First-principles data

PBE+D3(BJ) gives Ti2SeTe3 (P3m1) (on the lattice of Mo2SeTe3) a DOS at EF of 0.818 states/eV per atom, a C11 of 21.82 GPa, a C12 of 97.91 GPa, a C13 of 25.80 GPa, a C33 of 76.66 GPa and a C44 of 12.58 GPa. PBE gives NbMo3N4 (C2/m, monoclinic) (+0.5% biaxial strain in the (010) plane) a unit-cell edge length a of 12.55 Å, a b of 2.866 Å, a c-axis lattice parameter of 10.03 Å, a mass per unit volume of 8.774 g/cm^3, a mean nearest-neighbour distance of 2.181 Å and a shortest bond length from Mo to its first coordination sphere of 2.173 Å. GW (G0W0@LDA) predicts that BaClI (F-43m) has a calculated minimum direct band gap of 6.516 eV. PBEsol predicts that monoclinic nickel tungsten oxide has a shortest bond length from W to its first coordination sphere of 1.812 Å and a maximum first-shell bond length around tungsten of 2.103 Å. LDA predicts that Au5Bi (R32) (+1.6% uniaxial strain along [1-100], other dimensions held) has a DOS near EF (about ±0.2 eV) of 0.264 states/eV per atom. PBEsol gives Li2AgAl (F-43m) (on the lattice of Li2AgIn) a bulk elastic modulus of 31 GPa. PBE gives Sc2TaNbO8 (C2, monoclinic) a V/N of 11.3 Å³/atom. PBE predicts that MnVO4 (P21/c) has a V/N of 9.9 Å³/atom. Experimentally, SrRuO3 (Pnma) at ambient pressure has a volume of 12.08 Å³/atom (diffraction). PBEsol gives cubic SrRuO3 (Pm-3m) (at 5 GPa) a V/N of 11.6 Å³/atom. PET-OMAD-S (machine-learned potential) gives AgCuAl2 (P2/m, monoclinic) (-1.2% biaxial strain in the (001) plane) a strain-induced change in total energy of 2.303 meV per atom and an average in-plane normal stress (+ tensile, − compressive) of -2.252 GPa. PBEsol gives SrPI (I4mm, tetragonal) a DOS near EF (about ±0.2 eV) of 0.208 states/eV per atom and an average Fermi velocity of 2.545 10⁵ m/s. r2SCAN predicts that NaTe2O6 (Fd-3m, cubic) has a softest optical mode frequency at q = 0 (negative if unstable) of -87.84 cm-1. PET-OMat-S (machine-learned potential) gives zinc monoxide (F-43m, cubic) (-1.5% biaxial strain in the (111) plane) a strain-induced change in total energy of 3.978 meV per atom and an average in-plane normal stress (+ tensile, − compressive) of -3.479 GPa. PET-MAD-S 1.6 (machine-learned potential) predicts that ScAlN2 (P4/mmm, tetragonal) (+1% biaxial strain in the (001) plane) has a V/N of 10.1 Å³/atom. PBEsol gives Ga4BiAs2Sb (Pmm2, orthorhombic) a mass per unit volume of 6.011 g/cm^3, a mean nearest-neighbour distance of 2.538 Å, a unit-cell edge length a of 4.193 Å, a b of 8.398 Å, a c-axis lattice parameter of 5.959 Å and a mean distance between the bismuth site and the 4 closest atoms of 2.682 Å. PBEsol gives KMnH3 (Pm-3m, cubic) (spins ferromagnetic) a V/N of 10.9 Å³/atom. PBEsol gives RhCo7 (C2/m, monoclinic) (-1% uniaxial strain along [001]) a DOS near EF (about ±0.2 eV) of 1.232 states/eV per atom, a degree of spin polarisation around EF of -58.74 %, a largest local spin magnetic moment μ_spin of 1.728 μ_B, a strain-induced change in total energy of 1.061 meV per atom and a uniaxial stress (tension positive) of -3.080 GPa. PBEsol gives AuCu3O2 (R-3m, rhombohedral) (at 2.5 GPa) a unit-cell edge length a of 5.977 Å, a c-axis lattice parameter of 7.840 Å, a mass per unit volume of 8.617 g/cm^3, a mean nearest-neighbour distance of 1.857 Å and a mean distance between the gold site and the 2 closest atoms of 2.027 Å. PBE predicts that ScTi6Sn6 (P6/mmm) has a V/N of 20.8 Å³/atom. Experiment gives GaP (F-43m) at ambient pressure a volume of 20.24 Å³/atom (diffraction). GFN1-xTB (tight binding) predicts that GaP (R-3m) (at 8 GPa) has a V/N of 21.2 Å³/atom. HSE06@PBE gives ilmenite-type ZnSiO3 (R-3) a calculated energy gap of 5.96 eV. MS2 predicts that TiTaGe2Si2 (F222, orthorhombic) has a DOS near EF (about ±0.2 eV) of 0.278 states/eV per atom. PET-MAD-S 1.6 (machine-learned potential) gives TaCoAl10 (R-3, rhombohedral) (-1.6% biaxial strain in the (0001) plane) a V/N of 14.7 Å³/atom. In experiments on unstrained MgSnN2 (alloy, Fm-3m), the band gap is 2.3 eV. HSE06 gives magnesium tin nitride (P3m1, trigonal) (on the lattice of MgGeN2) a calculated minimum direct band gap of 1.396 eV.